First-principles data

ordered Cd0.25Zn0.75Se0.25Te0.75 [R3m] | HSE06 | calculated electronic band gap 1.8 eV
tetragonal SiS2 [I-42d], (100) biaxial strain, ε = -1.6% | PBEsol | calculated electronic band gap 2.8 eV
δ1-MoN, under +2.25% shear between [1-100] and [11-20] | GW (G₀W₀@PBEsol) | calculated electronic band gap 0.0 eV [experiment: unstrained MoN (hexagonal, ordered, P63mc): band gap 0 eV (a metal, no gap)]
2H-YCuO2 [P63/mmc], (0001) biaxial strain, ε = -1% | QSGW | calculated electronic band gap 5.2 eV [experiment: unstrained YCuO2 (phase not stated): optical gap 3.5 eV]
Hf-Ag compound HfAg5 [P4/mmm], (001) biaxial strain, ε = +2% | PBEsol | calculated electronic band gap 0.0 eV
HgZnSeS [Cc], +2.4% uniaxial strain along [010] | DSH | calculated electronic band gap 1.4 eV
Ba-Zn-In compound BaZnIn3 [I4mm] | vdW-DF2 | calculated electronic band gap 0.0 eV
Ca1 Cu1 F1 Te1 [P4/nmm], (001) biaxial strain, ε = +1.5% | GW (G₀W₀@HSE06) | calculated electronic band gap 2.8 eV
In2GaN3 (indium gallium nitride) [P-3m1] | PBEsol+D3(BJ) | calculated electronic band gap 0.4 eV
α-GeTe [R3m], +1% uniaxial strain along [1-100], other dimensions held | MN12-SX | calculated electronic band gap 1.3 eV [experiment: unstrained GeTe (R3m): optical gap 0.5 eV]
Pb2CdSnTe4 [R3m] | vdW-DF-C09 (remark: doubtful: the gap is so narrow that the bands may be crossed or inverted) | calculated electronic band gap 0.1 eV
Pb6S5Te [C2/m] | r²SCAN | calculated electronic band gap 0.7 eV
ZnIn2Se4 (zinc indium selenide) [P-42m], (001) biaxial strain, ε = -2% | HSE06 | calculated electronic band gap 1.9 eV [experiment: unstrained ZnIn2Se4 (defect chalcopyrite, I-4): band gap 1.82 eV (298 K)]
Ba4S3O [C2/m], on the lattice of Ra4S3O | HSE06 | calculated electronic band gap 3.0 eV
ordered ZnS0.25Se0.25Te0.5 [P-42m] | PBEsol | calculated electronic band gap 0.9 eV
As1 Br3 Mg3 [Pm] | DD-RSH-CAM | calculated electronic band gap 3.5 eV
ordered GaP0.2As0.2Sb0.6 [R3m] | PBEsol | calculated electronic band gap 0.0 eV
Ba-Ga compound Ba2Ga [I4/mcm] | HSE06 | calculated electronic band gap 0.0 eV
C1 Ge1 Y3 [Pm-3m] | HISS | calculated electronic band gap 0.0 eV
Ti4WRu3 [I4/mmm] | r²SCAN | calculated electronic band gap 0.0 eV
cubic perovskite CsHgF3 [Pm-3m], -1.2% biaxial strain in the (111) plane | HSE06@PBE | calculated electronic band gap 2.5 eV
Ag2 As1 O8 P1 Sr2 [Amm2] | MGGAC | calculated electronic band gap 2.3 eV
Mg2SnO4 (magnesium tin oxide) [Imma] | GW (G₀W₀@PBEsol) | calculated electronic band gap 3.7 eV
NaLiV2S4 [P-3m1], on the lattice of NaLiTa2S4 | HSE06 | calculated electronic band gap 0.5 eV
2H-ZnS, (10-10) biaxial strain, ε = +1% | r²SCAN | calculated electronic band gap 2.7 eV [experiment: unstrained ZnS (2H, P63mc): band gap 3.91 eV (2 K, gap at Gamma)]
ordered Zn0.25Mg0.75Se0.25S0.75 [Pmm2] | HISS | calculated electronic band gap 4.1 eV
MoCu4Al3 [P4/mmm], on the lattice of MoRu4Al3 | PBEsol | calculated electronic band gap 0.0 eV
Ba-Cd-Pt-Ga compound BaCdPt2Ga [I-4m2] | HSEsol | calculated electronic band gap 0.0 eV
Mg-Hf-Rh-Ga compound MgHfRhGa [F-43m] | vdW-DF2 | calculated electronic band gap 0.0 eV
ScIn5N6 (scandium indium nitride) [P-4m2] | LDA | calculated electronic band gap 0.2 eV
Ca2V2O7 (calcium vanadium oxide) [P-1] | TASK | calculated electronic band gap 3.6 eV [experiment: band gap 2.67 eV (powder, UV-visible absorption edge)]
Mg7 S2 Se3 Te2 [R3m] | r2SCAN+rVV10 | calculated electronic band gap 1.9 eV